Calculated properties

DFT (r2SCAN) gives tricalcium diphosphide (Ca3P2) [C2/m, monoclinic] a r²SCAN bandgap excluding SOC of 2.04 eV.

DFT (r2SCAN) predicts that C16H16O14U [P-1, triclinic] has a r²SCAN bandgap excluding SOC of 1.69 eV.

DFT (r2SCAN) gives C9H9N3O2 [P-1] a r²SCAN bandgap excluding SOC of 1.60 eV.

DFT (r2SCAN) gives C10H12N4O5S2Zn [C2/c] a r²SCAN bandgap excluding SOC of 3.68 eV.

DFT (r2SCAN) gives C17H17N3Zn [C2/c, monoclinic] a r²SCAN bandgap excluding SOC of 1.85 eV.

DFT (r2SCAN) predicts that C15H13Br2ClN2O3 [P-1, triclinic] has a r²SCAN bandgap excluding SOC of 2.29 eV.

DFT (r2SCAN) predicts that C11H9FN2O3 [P-1] has a r²SCAN bandgap excluding SOC of 3.64 eV.

DFT (r2SCAN) gives CsRbCuAs (cesium rubidium copper arsenide) [P2_1/m, monoclinic] a r²SCAN bandgap excluding SOC of 1.05 eV.

DFT (r2SCAN) gives O8 S2 Si1 [C2/m, monoclinic] a r²SCAN bandgap excluding SOC of 6.15 eV.

DFT (r2SCAN) predicts that CdZn2S3 [Cc] has a r²SCAN bandgap excluding SOC of 2.18 eV.

DFT (r2SCAN) gives UO2(NO3)2·6H2O [Cmc2_1, orthorhombic] a r²SCAN bandgap excluding SOC of 2.96 eV.

DFT (r2SCAN) predicts that C18H14Cl2N2O2 [P-1, triclinic] has a r²SCAN bandgap excluding SOC of 3.43 eV.

DFT (r2SCAN) gives As1 H1 S2 [Pna2_1, orthorhombic] a r²SCAN bandgap excluding SOC of 2.77 eV.

DFT (r2SCAN) predicts that gallium oxide bromide (GaOBr) [Pca2_1, orthorhombic] has a r²SCAN bandgap excluding SOC of 2.51 eV.

DFT (r2SCAN) predicts that SrZrN2 [R-3m] has a r²SCAN bandgap excluding SOC of 0.63 eV.

DFT (r2SCAN) predicts that α-monocalcium silicate [C2/c, monoclinic] has a r²SCAN bandgap excluding SOC of 5.45 eV.

DFT (r2SCAN) predicts that Tl2AgPSe4 [I-4] has a r²SCAN bandgap excluding SOC of 1.25 eV.

DFT (r2SCAN) gives KLa2TaO6 (potassium lanthanum tantalum oxide) [C2/m, monoclinic] a r²SCAN bandgap excluding SOC of 4.28 eV.

DFT (r2SCAN) predicts that La2PbAt2 [P-3m1] has a r²SCAN bandgap excluding SOC of 0.43 eV.

DFT (r2SCAN) gives C8H13NO3 [P-1, triclinic] a r²SCAN bandgap excluding SOC of 4.36 eV.

DFT (r2SCAN) predicts that C22H23ClN2O3 [P1, triclinic] has a r²SCAN bandgap excluding SOC of 3.13 eV.

DFT (r2SCAN) predicts that trihydrogen hexacyanocobaltate (CoC6N6H3) [P-31m, trigonal] has a r²SCAN bandgap excluding SOC of 4.71 eV.

DFT (r2SCAN) predicts that Ra1 S4 Si1 Sr1 [P2_1/m, monoclinic] has a r²SCAN bandgap excluding SOC of 3.67 eV.

DFT (r2SCAN) gives LiCdF3 (lithium cadmium fluoride) [P6_322, hexagonal] a r²SCAN bandgap excluding SOC of 4.58 eV.

DFT (r2SCAN) gives B5 H2 Li3 O10 [P4_12_12, tetragonal] a r²SCAN bandgap excluding SOC of 6.61 eV.

DFT (r2SCAN) predicts that Sr2P3 [P21/c] has a r²SCAN bandgap excluding SOC of 1.31 eV.

DFT (r2SCAN) gives NaCuH3 (sodium copper hydride) [P-1, triclinic] a r²SCAN bandgap excluding SOC of 1.70 eV.

DFT (r2SCAN) gives Na3Mg2H7 (sodium magnesium hydride) [I4/mmm, tetragonal] a r²SCAN bandgap excluding SOC of 3.80 eV.

DFT (r2SCAN) predicts that H2 Mg3 Na1 O12 P3 [C2/c, monoclinic] has a r²SCAN bandgap excluding SOC of 6.28 eV.

DFT (r2SCAN) predicts that KSr2AcTe4 (potassium strontium actinium telluride) [P2/m, monoclinic] has a r²SCAN bandgap excluding SOC of 1.51 eV.

DFT (r2SCAN) predicts that Mo1 S2 Se2 W1 [P-6m2, hexagonal] has a r²SCAN bandgap excluding SOC of 0.91 eV. In the lab, Mo1 S2 Se2 W1 (alloy, P63/mmc) shows an optical gap of 1.74 eV (nanostructure, UV-Vis absorbance).

DFT (r2SCAN) predicts that C8H7N3O2 [P-1, triclinic] has a r²SCAN bandgap excluding SOC of 2.93 eV.